Calculated properties

We ran PBEsol on the (110) surface plane of zirconium silicate (ZrSiO₄) (F-43m, No. 216) (5.8 Å thick film) and found that its theoretical direct band gap is 1.219 eV. When a two-dimensional (2D) nanosheet of antimony sulfide (Sb₂S₃) (P-3m1, No. 164) (layer count 2) is calculated with revPBE, the theoretical direct band gap is 0.613 eV. In the lab, bulk Sb2S3 (Pnma) shows a smallest direct gap of 1.72 eV (single crystal, direct, optical absorption). We ran HSE06@PBE on the (010) surface plane of hafnium silicate (HfSiO₄) (Cmmm, No. 65) (13.0 Å thick film) and found that its theoretical direct band gap is 3.524 eV. When the (11-20) surface plane of wurtzite mercury telluride (P6₃mc, No. 186) (11.5 Å thick film) is calculated with PBE, the theoretical direct band gap is 0.629 eV. In experiments on bulk HgTe (zincblende, F-43m), the band gap is 0.0 eV (298 K, zero-gap, direct). When a two-dimensional (2D) nanosheet of ordered In₀.₅Ga₀.₅S (R3m, No. 160) (layer count 4) is calculated with PBE0@PBE, the theoretical direct band gap is 2.348 eV. When wurtzite silicon carbide is calculated with LDA, the theoretical direct band gap is 3.873 eV. As measured, SiC (cubic, F-43m) has a smallest direct gap of 6.0 eV (300 K). We ran PBE on a (10-10) film of AlN (about 14 Å thick, with In for the outermost Al) and found that its theoretical direct band gap is 0.708 eV. We ran PBEsol on the (0001) surface plane of Sr₃GaN₃ (P6₃/m, No. 176) (10.7 Å thick film) and found that its theoretical direct band gap is 0.772 eV. We ran HSE03 on a two-dimensional (2D) nanosheet of BiSbSe₂Te (R3m, No. 160) (layer count 2) and found that its theoretical direct band gap is 0.846 eV. Experimentally, bulk BiSbSe2Te (alloy, R-3m) has a band gap of 0.16 eV (300 K, onset of infrared transmittance). We ran HSE06@PBE on Al3PAs2 (Cc) and found that its theoretical direct band gap is 2.359 eV. We ran HSEsol on the (100) surface plane of LiCuBr₂ (Pmn2₁, No. 31) (6.0 Å thick film) and found that its theoretical direct band gap is 3.926 eV. When LiC (Immm, No. 71) is calculated with HSE06, the theoretical direct band gap is 4.589 eV. We ran HSE06@PBE on the (100) surface plane of ordered Ba₀.₅Sr₀.₅O₂ (Pmn2₁, No. 31) (7.6 Å thick film) and found that its theoretical direct band gap is 3.915 eV. We ran r²SCAN on ordered Sn₀.₅Ge₀.₂₅Si₀.₂₅ (R3m, No. 160) and found that its theoretical direct band gap is 0.217 eV. We ran PBE on the (110) surface plane of HfSnO₄ (I4₁md, No. 109) (9.6 Å thick film) and found that its theoretical direct band gap is 2.486 eV. When δ-gallium selenide (P6₃mc, No. 186) is calculated with PBE0@PBE, the theoretical direct band gap is 2.159 eV. Measurements on GaSe (P63mc) find a band gap of 2.3 eV (film, 3 layers, 77 K, scanning tunnelling spectroscopy). When InSc2N3 (Immm) is calculated with LDA, the theoretical direct band gap is 1.528 eV. We ran PBE on the (11-20) surface plane of ordered InP₀.₅Sb₀.₅ (R3m, No. 160) (6.6 Å thick film) and found that its theoretical direct band gap is 0.563 eV. We ran HSE06@PBE on the (11-20) surface plane of HgZn₂Te₃ (P3m1, No. 156) (6.6 Å thick film) and found that its theoretical direct band gap is 2.120 eV. We ran HSE06 on Pb₃CdS₄ (R-3m, No. 166) and found that its theoretical direct band gap is 1.091 eV. When chalcopyrite copper gallium diselenide is calculated with r2SCAN+D3(BJ), the theoretical direct band gap is 0.581 eV. In experiments on it, the band gap is 1.67 eV (chalcopyrite). We ran HSE06@PBE on the (11-20) surface of InAlPAs (R3m) (4.1 Å film) and found that its theoretical direct band gap is 2.684 eV. When a two-dimensional (2D) nanosheet of CdI2-type hafnium disulfide (thickness 1 layer) is calculated with PBEsol, the theoretical direct band gap is 1.967 eV. We ran PBE0@PBE on the (11-20) surface plane of rhombohedral germanium telluride (10.6 Å thick film) and found that its theoretical direct band gap is 1.626 eV. We ran HSE06@PBE on the (11-20) surface plane of ordered Mg₀.₅Zn₀.₅Te (P3m1, No. 156) (8.8 Å thick film) and found that its theoretical direct band gap is 3.068 eV. When the (110) surface of zinc-blende SiGe (F-43m) (9.9 Å film, hydrogen-capped) is calculated with PBE0@PBE, the theoretical direct band gap is 2.436 eV. When the (110) surface plane of orthorhombic tridymite (silica) (C222₁, No. 20) (13.2 Å thick film) is calculated with PBEsol, the theoretical direct band gap is 1.615 eV. As measured, bulk SiO2 (P42/mnm) has an optical gap of 8.75 eV (single crystal, 290 K, optical absorption threshold). We ran PBE on the (100) surface plane of Ga₃PAs₂ (Imm2, No. 44) (4.0 Å thick film) and found that its theoretical direct band gap is 1.834 eV. We ran LDA on a sheet of MoSeTe (P-3m1) (4 layers) and found that its theoretical direct band gap is 1.302 eV. We ran PBE+D3(BJ) on a two-dimensional (2D) nanosheet of ordered Hf₀.₅Zr₀.₅S₂ (P2/m, No. 10) (layer count 2) and found that its theoretical direct band gap is 1.035 eV. When a two-dimensional (2D) nanosheet of 3R-zirconium dichloride (thickness 1 layer) is calculated with PBE+rVV10L, the theoretical direct band gap is 1.637 eV. We ran HSE06 on the (11-20) surface plane of ordered AlP₀.₅Sb₀.₅ (R3m, No. 160) (4.1 Å thick film) and found that its theoretical direct band gap is 2.610 eV.